{"compound": "Sc3O4", "space_group": "Cmmm", "method": "DFT-PBEsol", "average volume per atom [Å3/atom]": 12}
{"compound": "cubic K₃Tc₄O₁₂", "space_group": "No. 229", "method": "r2SCAN+rVV10", "average volume per atom [Å3/atom]": 12}
{"compound": "cubic TlBaSn₂O₆", "space_group": "No. 225", "method": "r2SCAN+rVV10", "average volume per atom [Å3/atom]": 14}
{"compound": "ThS", "space_group": "P63/mmc", "method": "DFT (r2SCAN)", "average volume per atom [Å3/atom]": 24, "experiment": "ThS (Fm-3m): volume 22.93 Å³/atom (diffraction)"}
{"compound": "orthorhombic LaZn₃As₃", "space_group": "No. 62", "method": "HSEsol", "average volume per atom [Å3/atom]": 21, "experiment": "volume 21.41 Å³/atom (296 K, diffraction)"}
{"compound": "famatinite (Cu₃SbS₄)", "method": "DFT (r2SCAN)", "average volume per atom [Å3/atom]": 19, "experiment": "volume 19.49 Å³/atom (diffraction)"}
{"compound": "trigonal Li₄Ag₂PoTe₂", "space_group": "No. 164", "method": "r2SCAN+D4", "average volume per atom [Å3/atom]": 24}
{"compound": "tetragonal Mg₁₂GaP₃N₄", "space_group": "No. 123", "method": "DFT (r2SCAN)", "average volume per atom [Å3/atom]": 15}
{"compound": "orthorhombic Re₃CoOs", "space_group": "No. 38", "method": "DFT (r2SCAN)", "average volume per atom [Å3/atom]": 14}
{"compound": "Rh2Si3Se3", "space_group": "R-3", "method": "r2SCAN+rVV10", "average volume per atom [Å3/atom]": 19}
{"compound": "triclinic CeHf₇O₁₆", "space_group": "No. 2", "method": "DFT (r2SCAN)", "average volume per atom [Å3/atom]": 12}
{"compound": "MgCdIn2", "space_group": "F-43m", "method": "r2SCAN+rVV10", "average volume per atom [Å3/atom]": 24}
{"compound": "trigonal Ni₁₁GaGe₄Si₂O₂₄", "space_group": "No. 164", "method": "DFT (r2SCAN)", "average volume per atom [Å3/atom]": 10}
{"compound": "Al3B8", "space_group": "Cmmm", "method": "DFT (r2SCAN)", "average volume per atom [Å3/atom]": 9}
{"compound": "orthorhombic CuInSeS", "space_group": "No. 25", "method": "DFT (r2SCAN)", "average volume per atom [Å3/atom]": 23}
{"compound": "orthorhombic-I zirconium(IV) oxide", "space_group": "No. 61", "method": "DFT (r2SCAN)", "average volume per atom [Å3/atom]": 12, "experiment": "ZrO2 (P21/c): volume 11.88 Å³/atom (diffraction)"}